First-principles data

According to HSE06, a substitutional S impurity at the Cl site (S_{Cl}) (site 2 of 2) in RbCl (R3m) (1 out of 14) (remark: doubtful: two programs disagree under PBEsol) has a maximum atom-resolved spin moment of 0.871 μB.
According to r2SCAN, Ti3WFe2 (P4/mmm) has an electronic DOS in a window of about ±0.4 eV centered on the Fermi energy of 0.585 states/eV per atom.
At the DD-RSH-CAM level, a substitutional Sb impurity at the S site (Sb_{S}) (site 2 of 2) in Sc2S3 (Fddd) (1 out of 24) (remark: doubtful: a hybrid seldom loses a moment, so this one has probably kept a false state from its start) shows a theoretical largest gap near EF of 0.663 eV, a theoretical energy gap between occupied and unoccupied states of 0.000 eV, a total spin moment per cell of 0.000 μB and a maximum atom-resolved spin moment of 0.022 μB. Experiment gives undoped Sc2S3 (Fddd) a band gap of 2.53 eV (powder, diffuse reflection spectroscopy).
At the r2SCAN level, In4N3P (Pm) shows a length of lattice vector a of 6.012 Å, a unit cell dimension b of 3.681 Å and a cell parameter along the c axis of 6.433 Å.
According to SCAN, Mg3TiCo4 (P4/mmm) has an electronic DOS in a window of about ±0.4 eV centered on the Fermi energy of 0.709 states/eV per atom.
According to rMS-RPBEl, a neutral As vacancy (site 5 of 5) in Ga7P2As5 (Cm) (28-atom cell, from the pure elements) (remark: doubtful: it includes the strain energy of another functional's geometry) has an E_form of 3.23 eV.
According to PBEsol, TlInF3(110) (C2/m) (film thickness 16.7 Å) has an electron affinity of 3.61 eV.
According to HSE06, KInS(001) (Cmcm) (film thickness 15.0 Å) has an electron affinity of 2.74 eV.
According to r2SCAN, a substitutional Ni impurity at the In site (Ni_{In}) in cubic InN (3.7% Ni doping) has a length of lattice vector a of 4.979 Å, an average nearest-neighbor distance at the 4-coordinate dopant site of 1.982 Å and a relative change in mean atomic volume of -1.176 %.
According to PBEsol, a neutral Fe-on-Si antisite in ZrFe2Si (Fm-3m) (32-atom cell) (remark: doubtful: the moment doesn't fit the electron count, so bands are partly filled on this k-mesh) has a theoretical energy gap between occupied and unoccupied states of 0.000 eV.
At the SOGGA level, a neutral Se vacancy defect (Vac_{Se}) (next to 4 Zn) in Cd3Zn5S5Se3 (P1) (32 atoms per supercell, pure elements as reference) (remark: doubtful: it includes the strain energy of another functional's geometry) shows an E_form of 3.86 eV.
According to PBEsol, a neutral Mg vacancy defect (Vac_{Mg}) (site 1 of 3) in Mg3Cd5Te8 (Pm) (cell size N_atoms = 32) (remark: doubtful) has a total spin moment per cell of 0.304 μB and a maximum atom-resolved spin moment of 0.058 μB.